Calculated properties

At the LAK level, NaFeSn2O6 (space group C2/c) (+0.8% biaxial strain in the (001) plane) (remark: not the ground state) shows a net moment of 0.50 μB/atom.
According to rigid-ion Morse (force field), orthorhombic GeSi2O6 (space group C222, no. 21) (under uniaxial strain of -0.5% in the [001] direction) has a volume of 14.9 Å³/atom.
According to r2SCAN, a sheet of HfZrSn2S8 has a mean electron mass of 0.80 m_e.
According to PBEsol, K2HfF6 (space group C2/c) (-1% biaxial strain in the (001) plane) has a longest distance from Hf to its first shell of neighbours of 2.179 Å and a strain normal to the (001) plane of 0.703 %.
According to LDA, rhombohedral Bi (remark: doubtful) has a density of states within about 0.4 eV of the Fermi level of 0.185 states/eV per atom, a Drude plasma energy (along c) of 1.698 eV, a resistivity times mean free path, ρλ (mean over directions) of 82.43 10⁻¹⁶ Ω m², a resistivity times mean free path, ρλ (in the basal plane) of 70.62 10⁻¹⁶ Ω m² and a resistivity times mean free path, ρλ (along c) of 123.8 10⁻¹⁶ Ω m².
According to EAM (force field), L1₂-ordered AgPt3 ((110) in-plane biaxial strain of +1%) has a lowest optical phonon at the zone centre (negative if imaginary) of 96.29 cm⁻¹.
At the PBEsol level, Cu2InGaO4 (space group P2/m) shows a bulk modulus of 148 GPa.
At the LDA level, Sc4AsN3 (space group Cm) shows a calculated band gap of 0.88 eV.
According to HSE06@PBE, monoclinic PbSi5N8 (space group Pm, no. 6) has a calculated band gap of 3.00 eV.
According to PBE+D3(BJ), monoclinic ordered W0.5Mo0.5SSe (space group Pm, no. 6) (under biaxial strain of -4.5% in the (001) plane, other dimensions fixed) has a lowest optical phonon at the zone centre (negative if imaginary) of 138.5 cm⁻¹.
At the PBEsol level, AgFeO2 (space group R-3m) (+1.5% uniaxial strain along [1-100]) shows a volume of 10.8 Å³/atom. Measurements on unstrained AgFeO2 (R-3m) find a volume of 12.39 Å³/atom (diffraction).
At the PBEsol level, PbCsCl2Br perovskite (space group P4/mmm, no. 123) (under uniaxial strain of -3% in the [100] direction, other dimensions fixed) shows a hole mass (harmonic mean over directions) of 0.145 m_e, an energy relative to the unstrained cell of 7.107 meV/atom and a uniaxial stress, positive in tension of -2.076 GPa.
According to SCAN, orthorhombic NiPtCoFe (space group Pmmm, no. 47) ((001) in-plane biaxial strain of -0.8%) has a net moment of 1.53 μB/atom. In experiments on unstrained Fe0.25Co0.25Ni0.25Pt0.25 (alloy, Fm-3m), the saturation moment per atom is 1.456 μB (50 K, isothermal magnetization curve).
At the PBEsol level, SrGaGeH (space group P3m1) shows a volume of 18.8 Å³/atom.
At the LDA level, CsCl-type AuCs (space group Pm-3m, no. 221) shows a volume of 33.4 Å³/atom. Experimentally, it has a volume of 38.71 Å³/atom (diffraction).
According to PET-MAD-S 1.6 (machine-learned potential), TaNb3N4 (space group R-3m) (at 5 GPa) has a volume of 10.6 Å³/atom.